Calculated properties

## monoclinic TlGaSe2, at the r2SCAN+rVV10 geometry
G₀W₀@PBE results
calculated least direct gap: 2.17 eV

## FeB-type HfSi
HSE06+D3 results
formation energy: -1.02 eV/atom
measured: formation enthalpy -142 kJ/mol (298 K)

## rock-salt BaS (Fm-3m, No. 225), at the r2SCAN+rVV10 geometry
G₀W₀@PBE results
calculated least direct gap: 3.80 eV
measured: smallest direct gap 3.94 eV (NaCl type, single crystal, 2 K, direct gap at X point)

## Ca4PrO(BO3)3 (Cm, No. 8)
PBE+D3 results
volume: 12.8 Å³/atom
measured: volume 13.05 Å³/atom (296 K, diffraction)

## malayaite (CaSnSiO5)
PBEsol results
lattice constant a: 6.691 Å
lattice constant b: 8.906 Å
lattice constant c: 7.169 Å
cell angle β: 113.46 degrees
measured: a = 6.668 Å (X-ray diffraction, on the paper's own axes)

## InI (Cmcm, No. 63)
HSE06+D3 results
remark: of the electrons alone, at long wavelengths
refractive index: 3.08
birefringence: 0.329

## Co3O4 (Fd-3m, No. 227)
rVV10 results
elastic constant C33: 293 GPa
elastic constant C44: 90.7 GPa
elastic constant C66: 90.7 GPa

## fluorite-type AuGa2
revPBE+D3 results
formation energy: -0.18 eV/atom

## monoclinic KClO3
PET-MAD (a learned potential that was trained on r2SCAN), at its own relaxed structure and not DFT's results
volume: 17.1 Å³/atom
measured: volume 17.05 Å³/atom (diffraction)

## orthorhombic PdSe2
RPBE results
remark: it relaxed far from the starting structure
lattice constant a: 5.806 Å
lattice constant b: 5.970 Å
lattice constant c: 12.588 Å
measured: a = 5.741, b = 5.866, c = 7.691 Å (powder, on the paper's own axes)

## B20 MnSi
PET-OMATPES (a learned potential that was trained on r2SCAN), at its own relaxed structure and not DFT's results
formation energy: -0.39 eV/atom
measured: formation enthalpy -60.2 kJ/mol

## Cr3Si-type Mo3Al
r²SCAN results
lattice constant a: 4.954 Å
measured: a = 4.96 Å (cP8)